Zr3Pd4Si2 (space group P-62m) by SevenNet-l3i5 (machine-learned potential) (remark: doubtful: it relaxed to a cell whose proportions differ from the given one's by over 8%) -> V/N 17.5 Å³/atom
fcc La (space group Fm-3m) by PBEsol -> V/N 33.7 Å³/atom; vs measured: volume 37.30 Å³/atom (diffraction)
MgZnO2 (space group R3m) by PBEsol -> V/N 11.8 Å³/atom
Al5GaAs6 (space group P31m) by PBE (remark: doubtful) -> V/N 23.5 Å³/atom
FeCo2 (space group P-6m2) by PET-OMat-S (machine-learned potential) -> V/N 10.0 Å³/atom
Sb3Se8 (space group R-3) by PET-OMAD-S (machine-learned potential) -> V/N 25.3 Å³/atom
layered hexagonal AlN (space group P63/mmc) by PBE -> V/N 9.9 Å³/atom; vs measured: AlN (P63mc): volume 10.43 Å³/atom (diffraction)
Ca2Si (space group Fm-3m) by r2SCAN -> V/N 30.7 Å³/atom
RuNiSi2 (space group P21) by PBEsol -> V/N 11.9 Å³/atom
K2O (space group P-3) by PBE -> V/N 21.6 Å³/atom; vs measured: K2O (Fm-3m): volume 22.22 Å³/atom (diffraction)
ScGa3O6 (space group R-3) by PBEsol -> V/N 10.7 Å³/atom
Al4SbPAs2 (space group Pm) by PBEsol -> V/N 23.7 Å³/atom
Ni3Ge2 (space group P-6m2) by PET-OMat-S (machine-learned potential) -> V/N 13.2 Å³/atom
SiSeS (space group I212121) by PBE -> V/N 25.4 Å³/atom
HfWCN (space group P31m) by r2SCAN -> V/N 11.2 Å³/atom
Y2In2AlN5 (space group C2/m) by SevenNet-0+D3(BJ) (machine-learned potential) -> V/N 12.4 Å³/atom
ScTaRu2 (space group Fm-3m) by PBEsol -> V/N 15.5 Å³/atom
cubic SrTiO3 (space group Pm-3m) by PBEsol -> V/N 11.8 Å³/atom; vs measured: volume 11.85 Å³/atom (diffraction)
Cs3BrI2 (space group Cmmm) by MACE-MPA-0 (machine-learned potential) -> V/N 48.0 Å³/atom
HfZr2Ni3Sn3 (space group Imm2) by PBEsol -> V/N 18.6 Å³/atom
LiAg2Ge (space group Fm-3m) by MACE-MPA-0 (machine-learned potential) -> V/N 16.5 Å³/atom; vs measured: volume 15.82 Å³/atom (diffraction)
MgZn2-type ScOs2 by r2SCAN -> V/N 16.5 Å³/atom
BaSrTi2O6 (space group Fm-3m) by CHGNet 0.3.0 (machine-learned potential) -> V/N 12.7 Å³/atom
KS (space group P-62m) by LDA -> V/N 27.8 Å³/atom
W3MoTe8 (space group Pm) by PBE+D3(BJ) -> V/N 24.7 Å³/atom
Si8GeC5Sn2 (space group P3m1) by r2SCAN -> V/N 15.4 Å³/atom
GeSb2SeTe3 (space group R3m) by vdW-DF-cx -> V/N 30.1 Å³/atom
CrMoCN (space group P3m1) by PET-OMat-S (machine-learned potential) -> V/N 9.4 Å³/atom
zinc-blende HgSe (space group F-43m) by PBEsol -> V/N 29.0 Å³/atom; vs measured: volume 28.07 Å³/atom (diffraction)
AgPt (space group P4/mmm) by EAM (force field) -> V/N 15.3 Å³/atom
Ta3NbP4 (space group C2) by PET-MAD-S 1.6 (machine-learned potential) -> V/N 15.8 Å³/atom
K2NiF4-type Sr2VO4 by MACE-MPA-0 (machine-learned potential) -> V/N 13.7 Å³/atom; vs measured: volume 13.22 Å³/atom (diffraction)